Computed values

We ran r²SCAN on La3NTe3 [#62] and found that its atomic volume is 31.9 Å^3/atom.
When NaTi2O2N [P-3m1] is calculated with r²SCAN, the atomic volume is 10.1 Å^3/atom.
When PdCu2Be3 [P-3m1] is calculated with r2SCAN+rVV10, the atomic volume is 10.1 Å^3/atom.
We ran vdW-DF-cx on Mg3HfTi2N6 [C2/m] and found that its atomic volume is 10.2 Å^3/atom.
Experiment gives NbSe2 (P-6m2) a volume of 21.56 Å³/atom (diffraction). We ran r2SCAN+rVV10 on NbSe2 [#190] and found that its atomic volume is 23.4 Å^3/atom.
When Cs16Cd8OTe15 [Pmn21] is calculated with r2SCAN+rVV10, the atomic volume is 43.2 Å^3/atom.
We ran r2SCAN+D4 on Fr2Li11Bi3Te2 [#160] and found that its atomic volume is 27.9 Å^3/atom.
We ran r2SCAN+rVV10 on Hg10TcSiSe4S8 [#1] and found that its atomic volume is 25.6 Å^3/atom.
We ran r²SCAN on Sr2CoScPO3 [P4/nmm] and found that its atomic volume is 15.4 Å^3/atom.
Experimentally, Fe3Pt (Pm-3m) has a volume of 12.97 Å³/atom (diffraction). When Fe3Pt [#223] is calculated with BEEF-vdW, the atomic volume is 13.5 Å^3/atom.
We ran r²SCAN on Pd2CuGa [#123] and found that its atomic volume is 13.8 Å^3/atom.
We ran r²SCAN on CrNb10VAsTe15 [#6] and found that its atomic volume is 26.0 Å^3/atom.
We ran r²SCAN on NbNi4IrCuTe2 [#12] and found that its atomic volume is 15.7 Å^3/atom.
We ran r2SCAN+rVV10 on KGaTa4Te4 [Immm] and found that its atomic volume is 26.9 Å^3/atom.
When Ba2Os2Cu4As3P2 [#139] is calculated with r²SCAN, the atomic volume is 19.3 Å^3/atom.
When LiZr2TaC2O2 [#166] is calculated with GGA-PBEsol, the atomic volume is 11.2 Å^3/atom.
We ran r²SCAN on Mg20Ti7O26 [#160] and found that its atomic volume is 9.6 Å^3/atom.
When Ca3Pr4C2Br10 [P-1] is calculated with r2SCAN+rVV10, the atomic volume is 29.2 Å^3/atom.
When BaZr2N3 [#164] is calculated with r²SCAN, the atomic volume is 14.6 Å^3/atom.
When CsCu2VS4 [#17] is calculated with r2SCAN+rVV10, the atomic volume is 25.9 Å^3/atom.
We ran r²SCAN on ThSnGe [#63] and found that its atomic volume is 25.8 Å^3/atom.
As measured, NaNbO3 (Pbcm) has a volume of 11.89 Å³/atom (diffraction). When NaNbO3 [#54] is calculated with r²SCAN, the atomic volume is 13.7 Å^3/atom.
In experiments on NaNdGa4Se8 (Fddd), the volume is 25.09 Å³/atom (293 K, diffraction). We ran r2SCAN+rVV10 on NaNdGa4Se8 [#70] and found that its atomic volume is 25.1 Å^3/atom.
When Ca4Ag4Bi4Ge4(OH)3Se14Cl [P-1] is calculated with r2SCAN+rVV10, the atomic volume is 21.7 Å^3/atom.